At the DFT (PBEsol) level, SiO₂ [Cc] shows a bulk modulus of 16 GPa. In experiments on SiO2 (P42/mnm), the bulk modulus is 300 GPa (polycrystal, ultrasonic velocities and Archimedes density).